Calculated properties

Ni2Cu in P-3m1 | PBE | lattice constant a: 2.505 Å | lattice constant c: 6.178 Å | density: 8.946 g/cm³ | mean distance to the nearest neighbour: 2.486 Å | shortest distance between two atoms: 2.477 Å
gray tin (Sn), (001) facet, H-terminated 10.0 Å slab | revPBE | electron affinity: 4.38 eV
Mg2PdAg in Cmmm, gold-on-silver substitution (AuAg), biaxial ε∥ = +1.2% on (110), doping level 1/8 | PW91 | density of states within about 0.4 eV of the Fermi level: 0.342 states/eV per atom
Ba2LaSbO6(010) surface in C2/m, 12.1 Å thick layer | PBEsol | electron affinity: 2.73 eV
TiSiO4 in P2 | PBE+U | volume: 16.7 Å³ per atom
HfIr3 in Pm-3m, neutral vacant hafnium site (VHf), supercell of 32 atoms | r²SCAN | density of states within about 0.4 eV of the Fermi level: 0.831 states/eV per atom
L11 PtPd, neutral vacant platinum site (VPt), Pd-rich environment, 32 atoms per supercell | LDA (remark: doubtful: it includes the strain energy of another functional's geometry) | formation energy: 1.69 eV
Zr4Al2CN in P-3m1, neutral vacant nitrogen site (VN), 32-site supercell, all Δμ = 0 relative to the elemental phases | LDA (remark: doubtful: it includes the strain energy of another functional's geometry) | formation energy: 5.51 eV
BaSrHfZrO6 in Pmmm | r2SCAN+D3(BJ)-ATM | highest zone-centre vibration of the computed cell: 813.7 cm⁻¹
FeCo2PtNi4 in P-4m2, neutral Pt vacancy, 32-atom cell | PBEsol | density of states within about 0.4 eV of the Fermi level: 1.147 states/eV per atom | spin polarisation near the Fermi level: -56.96 % | net spin moment of the cell: 35.41 μB | largest spin moment on one atom: 2.744 μB
rammelsbergite (NiAs2) in Pnnm, (100) surface, 9.5 Å film | PBEsol | surface energy: 1.45 J/m²
Cs2AgInCl6 double perovskite | LDA | formation energy: -1.82 eV per atom
SmAgCu4 in F-43m, gold-on-silver substitution (AuAg), substituted fraction x = 1/4 | PBEsol (remark: not the ground state) | lattice constant a: 7.100 Å | mean distance from the doped site to its 16 nearest neighbours: 2.974 Å | change in volume per atom: -0.174 %
Cu2InAlO4(010) surface in C2/m, 7.6 Å thick layer | PBEsol | mean distance to the nearest neighbour: 1.865 Å | distance between the film's outermost nuclei: 6.368 Å | shortest distance between two atoms: 1.761 Å
Cd4HgS5 in Cm | HSE06 | computed widest gap near the Fermi level: 1.481 eV | computed gap between filled and empty levels: 1.481 eV
Re2AlB2(110) surface in Cmmm, 8.8 Å thick layer | r²SCAN | work function: 4.82 eV
Pt in Fm-3m | SCAN | Drude plasma energy (mean over directions): 9.326 eV | resistivity times mean free path, ρλ (mean over directions): 3.453 10⁻¹⁶ Ω m²; vs experimental value: plasma energy 5.15 eV (fcc, optical)
Ge-I(001) surface, H-terminated 8.6 Å slab | HSE06 | ionization energy: 5.23 eV
beta-Si3N4, boron-on-silicon substitution (BSi), substituted fraction x = 1/12 | PBEsol (remark: doubtful: the moment doesn't fit the electron count, so bands are partly filled on this k-mesh) | net spin moment of the cell: 0.854 μB | largest spin moment on one atom: 0.173 μB
Ta2NbTe6(010) surface in Cm, 3.6 Å thick layer | PBE | surface energy: 0.40 J/m²
orthorhombic LaScO3 in Pnma | HSE06+D3(BJ)-ATM | computed smallest direct gap: 5.894 eV; vs experimental value: band gap 6.0 eV (onset of optical conductivity)
ordered Ga0.5Al0.5N(11-20) surface in P3m1, 6.3 Å thick layer | PBE0@PBE | ionization energy: 7.11 eV
CrFeAs(100) surface in P4/nmm, 5.4 Å thick layer | PBEsol (remark: doubtful) | surface energy: 2.13 J/m²
Al3GaTe3Se in Immm | optB86b-vdW | computed band gap: 0.00 eV
orthorhombic TiNiSi(100) surface in Pnma, 12.3 Å thick layer | PBE | surface energy: 2.66 J/m²
ScSbSeTe2 in R3m, neutral Sb-on-Te antisite (next to 3 Sb), under -1% of biaxial strain in the (0001) plane (on the ordered crystal's own axes), 35-atom cell | PBEsol | density of states within about 0.4 eV of the Fermi level: 0.114 states/eV per atom
hcp Ir(0001) surface, 20.0 Å thick layer | RPBE | density of states within about 0.2 eV of the Fermi level: 1.364 states/eV per atom
TiCrC2(11-20) surface in R-3m, 8.8 Å thick layer | PBEsol (remark: doubtful) | density of states within about 0.2 eV of the Fermi level: 0.459 states/eV per atom
PtNi2Cu2Al5 in P3m1, neutral vacant aluminum site (VAl) (next to 6 Al, 1 Cu and 4 Ni), supercell of 30 atoms | LDA | density of states within about 0.4 eV of the Fermi level: 0.394 states/eV per atom
TiNbRu4Al2 in R-3m | PET-OMat-S (machine-learned potential) | bulk modulus: 213 GPa
NbNiSi in F-43m | PBEsol (remark: doubtful: it includes the strain energy of another functional's geometry) | formation energy: -0.43 eV per atom
InGaSe3(11-20) surface in R3c, 3.4 Å thick layer | PET-OMat-S (machine-learned potential) | surface energy: 0.29 J/m²